Calculated properties

According to LDA (VWN), Sn6PAs3 [R-3m] (at 2 GPa) (remark: doubtful) has an electronic DOS in a window of about ±0.2 eV centered on the Fermi energy of 0.287 states/eV per atom.
According to DFT (PBEsol), cubic NiCu₂Ti [F-43m] (on the lattice of AgCu2Ti) has an electronic DOS in a window of about ±0.2 eV centered on the Fermi energy of 0.990 states/eV per atom, a mean magnitude of the group velocity on the Fermi surface of 3.055 10⁵ m/s and a largest local magnetic moment (spin contribution) of 0.000 μ_B.
According to DFT (LDA), trigonal B₂NAs [P3m1] has an electronic DOS in a window of about ±0.2 eV centered on the Fermi energy of 0.047 states/eV per atom.
According to DFT (PBEsol), monoclinic CoAg [P2/m] has an electronic DOS in a window of about ±0.2 eV centered on the Fermi energy of 1.109 states/eV per atom, a spin polarization P close to the Fermi level of -72.61 % and a largest local magnetic moment (spin contribution) of 1.727 μ_B.
In experiments on Ni3Fe (Pm-3m), the ordered moment is 3 μB (for Fe, ordered alloy, approximate value, neutron scattering). At the DFT (PBE) level, L12 Ni₃Fe shows an electronic DOS in a window of about ±0.2 eV centered on the Fermi energy of 0.699 states/eV per atom, a mean magnitude of the group velocity on the Fermi surface of 3.444 10⁵ m/s, a spin polarization P close to the Fermi level of -58.96 % and a largest local magnetic moment (spin contribution) of 2.809 μ_B.
At the AM05 level, hexagonal Ag₃Cd [P6₃/mmc] (+1.5% uniaxial strain along [0001]) shows an electronic DOS in a window of about ±0.2 eV centered on the Fermi energy of 0.232 states/eV per atom.
According to DFT (PBE), CsCl-type CaPd [Pm-3m] has an electronic DOS in a window of about ±0.2 eV centered on the Fermi energy of 0.396 states/eV per atom.
At the DFT (PBE) level, tetragonal MoO₂ (-3% uniaxial strain along [110]) shows an electronic DOS in a window of about ±0.2 eV centered on the Fermi energy of 0.279 states/eV per atom, a spin polarization P close to the Fermi level of 64.49 %, a largest local magnetic moment (spin contribution) of 1.112 μ_B, an E(ε) − E(0) of 13.24 meV/atom and a uniaxial stress (tension positive) of -12.21 GPa.
According to DFT (LDA), hexagonal TaMoS₂Te₂ [P-6m2] has an electronic DOS in a window of about ±0.2 eV centered on the Fermi energy of 0.569 states/eV per atom.
At the DFT (r2SCAN) level, monoclinic Ti₂V₂WMo [C2/m] shows an electronic DOS in a window of about ±0.2 eV centered on the Fermi energy of 1.157 states/eV per atom.
At the DFT (LDA) level, Zn6SiGeO2 [Imm2] shows an electronic DOS in a window of about ±0.2 eV centered on the Fermi energy of 0.222 states/eV per atom.
At the DFT (LDA) level, ZnCo3C [Pm-3m] (on the lattice of MgCo3C) shows an electronic DOS in a window of about ±0.2 eV centered on the Fermi energy of 0.872 states/eV per atom, a spin polarization P close to the Fermi level of -41.08 % and a largest local magnetic moment (spin contribution) of 0.295 μ_B.
According to WC, hexagonal HfC [P6₃/mmc] has an electronic DOS in a window of about ±0.2 eV centered on the Fermi energy of 0.087 states/eV per atom.
According to DFT (LDA), trigonal CSi₃ [P3m1] (+1% biaxial strain in the (0001) plane) has an electronic DOS in a window of about ±0.2 eV centered on the Fermi energy of 0.163 states/eV per atom.
According to DFT (LDA), hexagonal CaTiN₂ [P-6m2] (remark: doubtful) has an electronic DOS in a window of about ±0.2 eV centered on the Fermi energy of 0.060 states/eV per atom.
At the DFT (PBE) level, hexagonal SnReS₂Se₂ [P-6m2] shows an electronic DOS in a window of about ±0.2 eV centered on the Fermi energy of 0.565 states/eV per atom.
According to LAK, beta-Ti3Au [Pm-3n] (remark: doubtful: the average over energy may be far from the value at the Fermi level itself, and can even change the other way) has an electronic DOS in a window of about ±0.2 eV centered on the Fermi energy of 0.938 states/eV per atom.
According to PW91, monoclinic HfTi₂NbN₄ [P2/m] (at 12 GPa) has an electronic DOS in a window of about ±0.2 eV centered on the Fermi energy of 0.409 states/eV per atom.
According to DFT (PBEsol), orthorhombic ZrTi₄N₅ [Immm] (at 1.5 GPa) has an electronic DOS in a window of about ±0.2 eV centered on the Fermi energy of 0.390 states/eV per atom.
According to DFT (r2SCAN), tetragonal HfH₂ [I4/mmm] (on the lattice of TiH2) has an electronic DOS in a window of about ±0.2 eV centered on the Fermi energy of 0.185 states/eV per atom.
According to DFT (PBE), cubic IrCoAgAl [F-43m] has an electronic DOS in a window of about ±0.2 eV centered on the Fermi energy of 1.095 states/eV per atom, a mean magnitude of the group velocity on the Fermi surface of 2.638 10⁵ m/s, a spin polarization P close to the Fermi level of -70.33 %, a largest local magnetic moment (spin contribution) of 1.220 μ_B, a free-carrier plasma energy averaged over all directions of 4.837 eV and a mean ρ_0 × λ over crystal directions of 9.143 10⁻¹⁶ Ω m².
According to DFT (LDA), tetragonal TaTiN₂ [P4/mmm] (remark: doubtful) has an electronic DOS in a window of about ±0.2 eV centered on the Fermi energy of 0.405 states/eV per atom.
At the DFT (LDA) level, orthorhombic PtCu₅ [Cmmm] (-2% uniaxial strain along [001]) shows an electronic DOS in a window of about ±0.2 eV centered on the Fermi energy of 0.309 states/eV per atom.
At the PBE+D3(BJ) level, P [Cmce] (-0.5% biaxial strain in the (010) plane) shows an electronic DOS in a window of about ±0.2 eV centered on the Fermi energy of 0.050 states/eV per atom, an E(ε) − E(0) of 0.556 meV/atom and a direction-averaged in-plane stress σ_ip (positive for tension) of -0.878 GPa.
At the DFT (PBE) level, tetragonal Pb₂Cd [I4/mmm] (on the lattice of Pb2In) (remark: doubtful) shows an electronic DOS in a window of about ±0.2 eV centered on the Fermi energy of 0.541 states/eV per atom.
According to LAK, Ru2CoAg [Pmmm] has an electronic DOS in a window of about ±0.2 eV centered on the Fermi energy of 0.587 states/eV per atom, a spin polarization P close to the Fermi level of -17.39 % and a largest local magnetic moment (spin contribution) of 2.125 μ_B.
When ZrN (Fm-3m) is measured, the shear modulus is 153 GPa (rock salt, average shear modulus), the Young's modulus is 500 GPa (cubic), the C11 is 471 GPa (295 K, neutron scattering) and the C12 is 88 GPa (rock salt). At the revPBE level, rock-salt ZrN shows an electronic DOS in a window of about ±0.2 eV centered on the Fermi energy of 0.347 states/eV per atom, a mean magnitude of the group velocity on the Fermi surface of 9.847 10⁵ m/s, a G_Hill of 147.4 GPa, an isotropic Young's modulus in the Voigt–Reuss–Hill (VRH) scheme of 367.4 GPa, a C11 of 510.8 GPa and a C12 of 106.9 GPa.
At the DFT (PBE) level, Ir2PtNiSi4 [Pm] (-2% biaxial strain in the (001) plane) shows an electronic DOS in a window of about ±0.2 eV centered on the Fermi energy of 0.202 states/eV per atom.
In experiments on CoAl (Pm-3m) at ambient pressure, the melting point is 1628 °C. At the DFT (PBEsol) level, B2 CoAl [Pm-3m] (at 12 GPa) shows an electronic DOS in a window of about ±0.2 eV centered on the Fermi energy of 0.358 states/eV per atom, a mean magnitude of the group velocity on the Fermi surface of 3.175 10⁵ m/s and a melting point of 2658 K.
At the DFT (r2SCAN) level, zinc-blende NbN shows an electronic DOS in a window of about ±0.2 eV centered on the Fermi energy of 0.650 states/eV per atom.
At the optB88-vdW level, hexagonal RuPI [P-6m2] shows an electronic DOS in a window of about ±0.2 eV centered on the Fermi energy of 1.346 states/eV per atom.
At the WC level, hexagonal PdSe [P6₃/mmc] shows an electronic DOS in a window of about ±0.2 eV centered on the Fermi energy of 0.467 states/eV per atom and a mean magnitude of the group velocity on the Fermi surface of 4.892 10⁵ m/s.